[GAM] ordered Hf0.5Zr0.5TiIr (Imm2, no. 44), superlattice, 1/1 stacking: density of states within about 0.4 eV of the Fermi energy = 0.790 states/eV per atom
[AM05] AgTi (Pmma, no. 51): density of states within about 0.4 eV of the Fermi energy = 1.234 states/eV per atom, DOS spin polarization near EF = 0.55 %
[PBEsol+SOC] Al2Cu4NbTi (P4/mmm, no. 123), superlattice, 1/1 stacking: density of states within about 0.4 eV of the Fermi energy = 0.592 states/eV per atom, largest atomic spin magnetic moment = 0.443 μB, max. abs. orbital moment on a single atom = 0.007 μB
[r2SCAN+SOC] SnCo2Mn (P4/mmm, no. 123): density of states within about 0.4 eV of the Fermi energy = 0.696 states/eV per atom, largest atomic spin magnetic moment = 3.423 μB, max. abs. orbital moment on a single atom = 0.024 μB [observed: SnCo2Mn (L2_1, Fm-3m): ordered moment 4 μB (for Mn)]
[DFT-HSE06] Pt2CoMn (P4/mmm, no. 123) (remark: not the ground state): density of states within about 0.4 eV of the Fermi energy = 0.337 states/eV per atom, DOS spin polarization near EF = -28.11 %, largest atomic spin magnetic moment = 4.158 μB
[optB88-vdW] HfScN2 (P4/mmm, no. 123): density of states within about 0.4 eV of the Fermi energy = 0.218 states/eV per atom
[DFT-PBEsol] Mo2NbZrSi2 (Pmn2_1, no. 31): density of states within about 0.4 eV of the Fermi energy = 0.600 states/eV per atom
[r2SCAN+SOC] CeAuGe (P63mc) (remark: doubtful: the cells may be in different spin or electronic states, so their differences needn't come from the stated change): density of states within about 0.4 eV of the Fermi energy = 1.204 states/eV per atom, largest atomic spin magnetic moment = 0.922 μB, max. abs. orbital moment on a single atom = 0.090 μB [observed: ordered moment 1.05 μB (for Ce, 1.5 K, neutron powder diffraction)]